PBEsol+D3(BJ) gives L12 cerium trialuminide (remark: doubtful) a density of electronic states g(E) within roughly 0.2 eV on either side of the Fermi level of 1.602 states/eV per atom and a mean Fermi speed of 1.946 10⁵ m/s.
r2SCAN predicts that nitrogen-site carbon (C(N)) (site 3 of 4) in ordered Sc0.5In0.5N (space group P2/m, #10) (1/12 substitution) has a net spin magnetisation per cell of 0.971 Bohr magnetons and a highest spin magnetic moment among all atomic sites of 0.256 Bohr magnetons.
PBE gives a neutral gallium vacancy (V(Ga)) in CuAu-ordered In0.5Ga0.5Sb (space group P-4m2, #115) (32-atom host supercell, chemical potentials taken from the elemental phases) an energy of formation of 2.17 eV.
LDA predicts that a thin (0001)-oriented layer of CoCu2 (~13 Å thick ({111} of the parent cubic lattice), outermost Cu replaced by Au) has an electron work function of 4.97 eV.
PBEsol predicts that TaSi3C4 (space group P3m1) has a lattice parameter a of 3.149 angstrom and a unit cell dimension c of 10.55 angstrom.
PBEsol gives the (11-20) surface of Pb2SSe (space group P3m1) (10.1 Å film) an average nearest-neighbor distance of 2.749 angstrom, a film thickness (nucleus to nucleus) of 7.686 angstrom and a shortest interatomic distance of 2.643 angstrom.
SevenNet-0 (machine-learned potential) gives Cu2AlInSn2O8 (space group C2/m) a mean atomic volume of 12.3 Å³ per atom.
r2SCAN gives a neutral nickel vacancy (V(Ni)) in PdNiSi2 (space group Pmn21, #31) (32-atom host supercell, chemical potentials taken from the elemental phases) (remark: doubtful: it includes the strain energy of another functional's geometry) an energy of formation of 2.03 eV.
PBE+D3 predicts that the (110) surface plane of cesium strontium chloride (space group Cmcm, #63) (4.1-Å-thick slab) (remark: doubtful: it includes the strain energy of another functional's geometry) has a surface energy γ of 0.41 J m-2.
r2SCAN gives Ca6Ge2SO (space group C2/m, #12) a mean atomic volume of 24.4 Å³ per atom.
Measurements on YTaO4 (P2/c) find an optical gap of 5.1 eV (at an unstated temperature, from absorption and luminescence, on a powder). PBE predicts that neutral lithium in an interstitial position (Li(i)) in M'-yttrium tantalate (24-atom host supercell) has a computed largest Eg near the Fermi energy of 4.155 eV and a computed energy of the lowest unoccupied state relative to the highest occupied state of 0.000 eV.
r2SCAN predicts that the (010) surface plane of TlTaS3 (space group Pnma, #62) (5.2-Å-thick slab) has an average nearest-neighbor distance of 2.380 angstrom, a film thickness (nucleus to nucleus) of 6.631 angstrom and a shortest interatomic distance of 2.179 angstrom.
revPBE+D3(BJ) gives Sb substituting for As (site 4 of 6) in InGa2Al3As6 (space group P1) (1 in 12) (remark: doubtful: it includes the strain energy of another functional's geometry) an energy of substitution of 0.65 eV.
PBE gives a thin (0001)-oriented layer of La3Y (~9 Å thick) a density of electronic states g(E) within roughly 0.2 eV on either side of the Fermi level of 2.486 states/eV per atom.
When TiO2 (rutile, P42/mnm) is measured, the electron affinity is 4 eV. r2SCAN gives the (001) surface plane of rutile titania (5.9-Å-thick slab) an electron affinity of 4.11 eV.
vdW-DF-cx predicts that oxygen-site phosphorus (P(O)) (site 2 of 2) in HfTiSi2O8 (space group I-4m2, #119) (1/24 substitution) has a net spin magnetisation per cell of 1 Bohr magnetons and a highest spin magnetic moment among all atomic sites of 0.658 Bohr magnetons.
PBEsol predicts that the (100) surface plane of CaC2-type yttrium dicarbide (7.2-Å-thick slab) has a surface energy γ of 1.42 J m-2.
optB88-vdW predicts that TiTa (space group Cmmm, #65) (remark: doubtful: it includes the strain energy of another functional's geometry) has a heat of formation of 0.06 eV per atom.
PBEsol gives hafnium-site scandium (Sc(Hf)) (site 2 of 3) in Hf2TiC3 (space group P2/m, #10) (with 25% scandium) a density of electronic states g(E) within roughly 0.4 eV on either side of the Fermi level of 0.220 states/eV per atom.
SevenNet-l3i5 (machine-learned potential) gives Pb4HfZrSn2O12 (space group Amm2, #38) (remark: doubtful: the cell and its end members may not have kept one structure) a mixing enthalpy with respect to Pmm2 Pb2HfSnO6 and Pmm2 Pb2ZrSnO6 of -0.058 meV atom⁻¹.
PBEsol predicts that silicon-site nitrogen (N(Si)) in MgB2Si2 (space group Pnnm, #58) (with 12.5% nitrogen) has a lattice parameter a of 5.352 angstrom, a b of 7.361 angstrom, a unit cell dimension c of 3.288 angstrom, a mean distance between the dopant and its 3 nearest neighbours of 1.553 angstrom and an atomic volume change ΔΩ/Ω0 of -4.720 %.
rSCAN gives NbMoSe4 (space group Pmma, #51) a computed electronic band gap of 0.00 eV.
r2SCAN predicts that a neutral oxygen vacancy (V(O)) (site 2 of 4) in YScSi2O7 (space group C2, #5) (33-atom host supercell, chemical potentials taken from the elemental phases) has an energy of formation of 6.49 eV.
PBE+D3(BJ) predicts that S substituting for N (site 6 of 8) in SiGe5N8 (space group Cc) (1 in 16) (remark: doubtful: it includes the strain energy of another functional's geometry) has an energy of substitution of 2.16 eV.
PBE predicts that Mg6As2BiSb (space group Fmm2) has a mean bond length at the Bi site for 6-fold coordination of 2.934 angstrom.
MACE-MPA-0+D3(BJ) (machine-learned potential) gives Bi2SeSCl2 (space group Pmc21, #26) (remark: doubtful: it relaxed to a cell whose proportions differ from the given one's by over 8%) a mean atomic volume of 27.3 Å³ per atom.
PW91 predicts that the (11-20) surface plane of SrCaSTe (space group R3m, #160) (4.4-Å-thick slab) has a valence band maximum below the vacuum level of 4.52 eV.
PET-OMAD-S (machine-learned potential) gives Ba2MoWO8 (space group I-4, #82) a c44 of 26.56 GPa, a highest Γ-point phonon frequency of the simulation cell of 910.0 cm⁻¹, a Hill-averaged Poisson ratio of 0.320, a polycrystalline P-wave velocity of 4.025 km s⁻¹, a vt (polycrystal) of 2.070 km s⁻¹ and a Debye temperature from elastic wave velocities of 271.1 K.
MACE-MPA-0 (machine-learned potential) predicts that a neutral Ga vacancy in Ti4GaC2Bi (space group P-6m2) (32-atom cell, from the pure elements) has an energy of formation of 2.21 eV.
PBEsol predicts that a thin (001)-oriented layer of niobium(IV) carbide (roughly 11 Å in thickness, outermost Nb sites occupied by Ta) has an electron work function of 3.82 eV.
PBE+D3(BJ) gives selenium-site chlorine (Cl(Se)) (next to 3 Sb) in SbVSe4 (space group P-6m2, #187) (with 25% chlorine) a lattice parameter a of 3.498 angstrom, a unit cell dimension c of 12.76 angstrom, a mean distance between the dopant and its 3 nearest neighbours of 2.877 angstrom and an atomic volume change ΔΩ/Ω0 of 1.107 %.
PBE predicts that a neutral B interstitial in rhombohedral Sb (space group R-3m) (32-atom cell, from the pure elements) has an energy of formation of 2.74 eV.